DFT results

| Crystal | Symmetry | System | experiment | Functional | Volume [Å³ per atom] |
|---|---|---|---|---|---|
| 2H-CuAlO2 | P63/mmc | at 8 GPa | CuAlO2 (P63/mmc) at ambient pressure: volume 9.99 Å³/atom (diffraction) | rigid-ion Morse (force field) | 9.4 |